Computed values

r2SCAN meta-GGA predicts that tetragonal LiRuSn4 [I4/mcm, tetragonal] has a volume of 20.7 Å³ per atom. In experiments on LiRuSn4 (I4/mcm), the volume is 20.43 Å³/atom (diffraction).